ordered PbS0.5Se0.5 [R-3m] by DFT (r2SCAN) → volume per atom 28.0 A^3/atom
PbSi2 [I4/mmm] by DFT-LDA → volume per atom 20.0 A^3/atom
TaHfGeO6 [Imm2] by DFT (r2SCAN) → volume per atom 10.2 A^3/atom
VNbO4 [Cmmm], ε_biax = +1.5% in the (001) plane by MACE-MPA-0 (machine-learned potential) (remark: not the ground state) → volume per atom 11.9 A^3/atom
MnN2O6 [Pa-3], uniaxial strain ∥ [111]: -1% by PET-OMat-S (machine-learned potential) → volume per atom 13.2 A^3/atom [experiment: unstrained MnN2O6 (Pa-3): volume 11.85 Å³/atom (diffraction)]
Mn2AsCl [P3m1] by MACE-MPA-0 (machine-learned potential) (remark: not the ground state) → volume per atom 24.6 A^3/atom
GaTlSe2 [R-3m] by DFT (PBEsol) → volume per atom 23.6 A^3/atom [experiment: GaTlSe2 (I4/mcm): volume 26.01 Å³/atom (diffraction)]
GaCo2LiO4 [C2/m], ε_biax = +1% in the (001) plane by DFT (r2SCAN) → volume per atom 9.9 A^3/atom
Sn2Co3S2 [R-3m], ε_biax = -3% in the (11-20) plane by DFT (PBEsol) → volume per atom 14.5 A^3/atom [experiment: unstrained Sn2Co3S2 (R-3m): volume 15.54 Å³/atom (diffraction)]
HfSiCSn [P3m1] by rev-vdW-DF2 → volume per atom 18.8 A^3/atom
In4Pt [Im-3m] by DFT-LDA → volume per atom 24.1 A^3/atom
Mo3Pt [Pm-3m] by PW91 → volume per atom 15.6 A^3/atom [experiment: Mo3Pt (Pm-3n): volume 15.50 Å³/atom (diffraction)]
Ni2TlS2 [I4/mmm] by SevenNet-0 (machine-learned potential) → volume per atom 18.5 A^3/atom [experiment: volume 18.36 Å³/atom (diffraction)]
Cd3STe2 [Cm] by DFT (r2SCAN) → volume per atom 31.7 A^3/atom
InBi [P4/nmm] by PBE+D3 → volume per atom 30.6 A^3/atom [experiment: volume 29.88 Å³/atom (diffraction)]
GaAs [R-3m] by DFT (r2SCAN) → volume per atom 23.1 A^3/atom [experiment: GaAs (F-43m): volume 22.59 Å³/atom (diffraction)]
hafnium trichloride (HfCl3) [P6_3/mcm] by DFT-LDA → volume per atom 23.1 A^3/atom
Zn6S4SeTe [P3m1] by DFT (PBE) → volume per atom 22.2 A^3/atom
NiFeB [Ima2], uniaxial strain ∥ [010]: +1.2% by PET-OMat-S (machine-learned potential) → volume per atom 9.0 A^3/atom
hexagonal cadmium telluride, initial structure: wurtzite by PBEsol+D3(BJ) → volume per atom 33.2 A^3/atom [experiment: CdTe (F-43m): volume 34.01 Å³/atom (diffraction)]
ordered Sn0.25Ge0.75 [R3m], uniaxial strain ∥ [0001]: +1% by DFT (PBE) → volume per atom 27.4 A^3/atom
Zn3Pb2P2O2 [I4/mmm], uniaxial strain ∥ [100]: -1.2% by PBE+D3(BJ) → volume per atom 16.4 A^3/atom
ordered Mg0.4Hg0.6O [Imm2] by DFT (PBEsol) → volume per atom 14.7 A^3/atom
ordered Ge0.25Si0.75 [Pmm2] by DFT (r2SCAN) → volume per atom 20.7 A^3/atom
pyrochlore ytterbium titanate, ε_biax = +4.5% in the (001) plane by PET-OMat-S+D3(BJ) (machine-learned potential) → volume per atom 12.1 A^3/atom [experiment: unstrained Yb2Ti2O7 (Fd-3m): volume 11.68 Å³/atom (diffraction)]
Hf3Nb5N8 [Fmm2], +3% biaxial strain in the (001) plane by DFT (PBEsol) → volume per atom 11.2 A^3/atom
ordered W0.25Mo0.75S2 [Pmm2] by GFN1-xTB (tight binding) (remark: doubtful: it relaxed to a cell whose proportions differ from the given one's by over 8%) → volume per atom 17.6 A^3/atom
PtCoGe2 [P2_1] by MACE-MPA-0 (machine-learned potential) (remark: doubtful: it relaxed to a cell whose proportions differ from the given one's by over 8%) → volume per atom 14.7 A^3/atom
BC8 silicon, ε_biax = -1% in the (001) plane by DFT (PBE) → volume per atom 18.2 A^3/atom [experiment: unstrained Si (Ia-3): volume 18.26 Å³/atom (diffraction)]
ZnGeO2 [Pnma] by rev-vdW-DF2 → volume per atom 16.0 A^3/atom
ordered Si0.25Ge0.75 [R3m] by DFT (PBE) → volume per atom 23.0 A^3/atom
Heusler SnCo2Ti [Fm-3m], uniaxial strain ∥ [110]: -1% by DFT (PBEsol) → volume per atom 13.5 A^3/atom [experiment: unstrained SnCo2Ti (Fm-3m): volume 13.91 Å³/atom (diffraction)]